Simulation summary

compound, symmetry, system, functional, result, measured
Ca3Y3Sn2, Pmmm, -, PET-OMat-S (machine-learned potential), lowest optical phonon at the zone centre (negative if imaginary) 65.13 cm⁻¹, -
2H-SiC, P63mc, -0.75% [11-20] uniaxial strain, PET-OMat-S (machine-learned potential), volume 10.4 Å³ per atom, unstrained SiC (P63mc): volume = 10.34 Å³/atom (diffraction)